Calculated properties

Calculations on V4Ge3Sn (R3m, No. 160) with PET-OMat-S (machine-learned potential) yield a mean atomic volume of 18.6 Å³/atom.

With DFT (PBEsol), we obtain for Cd3ZnSe4 (Amm2) (remark: without LO-TO splitting) a highest Γ-point phonon frequency of 195 cm^-1.

Calculations on VHfCN (I41md) with SevenNet-l3i5 (machine-learned potential) (remark: without LO-TO splitting) yield a highest Γ-point phonon frequency of 597 cm^-1.

Calculations on Cs2MgCdAsP (I212121) with r2SCAN meta-GGA yield a mean atomic volume of 30.6 Å³/atom.

With PET-OMat-S (machine-learned potential), we obtain for Y2ZrAl6 (P6/mmm, No. 191) (remark: without LO-TO splitting) a highest Γ-point phonon frequency of 405 cm^-1.

With HSE06 hybrid DFT, we obtain for Co2NbSi2 (I4/mmm, No. 139) ((100)-plane biaxial strain: +0.8%) a theoretical bandgap of 0.00 eV.

With HSEsol, we obtain for NbRuRhCu (Pmmm, No. 47) a lowest zone-center optical phonon frequency (negative if imaginary) of 133.0 cm^-1.

With r2SCAN meta-GGA, we obtain for Sr4Ag (Pm-3m, No. 221) a resistivity ρ at 300 K of 20.7 micro-ohm cm.

With TPSS, we obtain for CaF2-type PtGa2 a mean atomic volume of 17.6 Å³/atom. When it is measured, the volume is 17.21 Å³/atom (diffraction).

With PBEsol0, we obtain for zinc monosulfide (P3m1, No. 156) a theoretical minimum direct band gap of 3.944 eV. Measurements on ZnS (sphalerite, F-43m) find a band gap of 3.67 eV.

Calculations on Ir3Zn (I4/mmm, No. 139) with HSE06 hybrid DFT yield an elastic modulus C13 of 235.4 GPa, an elastic modulus C33 of 458.1 GPa, an elastic modulus C44 of 189.6 GPa, a Poisson's ratio from the Hill-averaged bulk and shear moduli of 0.298, a longitudinal wave speed c_L in a polycrystal of 5.088 km/s and a transverse elastic wave velocity in the polycrystal of 2.728 km/s.

Calculations on CoNi2Ga (P4/mmm, No. 123) with PET-OMat-S (machine-learned potential) yield an elastic modulus C44 of 102.7 GPa and a Poisson's ratio from the Hill-averaged bulk and shear moduli of 0.323.

With r2SCAN meta-GGA, we obtain for LaLu2Cu (P4mm, No. 99) a mean atomic volume of 26.6 Å³/atom.

With PBEsol+D3(BJ), we obtain for RbMg4P2As (P4/mmm) (+1.2% uniaxial strain along [100]) a lowest zone-center optical phonon frequency (negative if imaginary) of 49.34 cm^-1.

With r2SCAN meta-GGA, we obtain for MgCd2ZnS4 (Pmm2, No. 25) a formation energy per atom of -1.07 eV atom⁻¹.

With DFT (PBEsol), we obtain for rock-salt SrTe (Fm-3m) a theoretical bandgap of 1.53 eV. In experiments on it, the smallest direct gap is 3.6 eV (optical spectroscopy).

Calculations on PdTl2Cl6 (Fm-3m, No. 225) with r2SCAN meta-GGA yield a D_calc of 5.111 g cm⁻³, a mean NN distance of 2.582 angstrom, a unit-cell parameter a of 9.817 angstrom and an average distance from the Cl site to the atoms in its nearest-neighbour shell of 2.328 angstrom.

Calculations on Ca2RhZn3 (R-3m, No. 166) with HSE06 hybrid DFT yield a lowest zone-center optical phonon frequency (negative if imaginary) of 94.40 cm^-1.

With BEEF-vdW, we obtain for V4S5Te3 (P3m1, No. 156) a density of states within about 0.4 eV of the Fermi energy of 0.771 states/eV per atom, a spin polarization near E_F of 51.97 % and a largest on-site spin moment of 1.192 μ_B.

Calculations on In2GaN2As (P3m1, No. 156) with r2SCAN meta-GGA yield a mean atomic volume of 17.8 Å³/atom.

With r2SCAN meta-GGA, we obtain for BeAg2TiSe4 (I-4, No. 82) (under 3 GPa) a lowest zone-center optical phonon frequency (negative if imaginary) of 21.65 cm^-1, an ε_∞ (isotropic average) of 8.848 and an isotropically averaged refractive index n(λ → ∞) of 2.974.

With r2SCAN meta-GGA, we obtain for Mg2Hg4SeS5 (Cm, No. 8) a mean atomic volume of 25.4 Å³/atom.

Calculations on Sr2CdAsSb (Cmc21, No. 36) with DFT (PBEsol) yield a mean atomic volume of 30.3 Å³/atom.

With DFT-LDA, we obtain for RbRhO2 (R-3m, No. 166) a formation energy per atom of -1.45 eV atom⁻¹.

Calculations on Sr2SeH2 (I4/mmm, No. 139) with MACE-MPA-0 (machine-learned potential) yield an elastic modulus C44 of 14.66 GPa, a Poisson's ratio from the Hill-averaged bulk and shear moduli of 0.225, a longitudinal wave speed c_L in a polycrystal of 3.927 km/s, a transverse elastic wave velocity in the polycrystal of 2.338 km/s and a Θ_D (elastic) of 283.1 K.

With SOGGA, we obtain for Sr3CaAu2Sb2 (P-4m2, No. 115) a longitudinal wave speed c_L in a polycrystal of 3.411 km/s, a transverse elastic wave velocity in the polycrystal of 1.954 km/s and a Θ_D (elastic) of 212.8 K.

Calculations on Nb7Au (P4/mmm, No. 123) (under 4 GPa) with r2SCAN meta-GGA yield a density of states within about 0.2 eV of the Fermi energy of 0.834 states/eV per atom.

With PBEsol on HSE06 bands + spin-orbit coupling, we obtain for InGaAl2N4 (C2/m, No. 12) (under 5 GPa) a spherically averaged electron mobility μ_n (300 K) of 330.2 cm² V⁻¹ s⁻¹.

With r2SCAN meta-GGA, we obtain for Mn3W3Si2 (R32, No. 155) an incompressibility of 286 GPa.

Calculations on Pd3Se2 (R32, No. 155) (under 10 GPa) with PBEsol+SOC yield a density of states within about 0.2 eV of the Fermi energy of 0.335 states/eV per atom.

Calculations on Pd2AuAl3 (P4/mmm) with HSE06 hybrid DFT yield a mean atomic volume of 14.8 Å³/atom.

With r2SCAN+rVV10, we obtain for FeAuF6 (R-3) a largest on-site spin moment of 4.005 μ_B.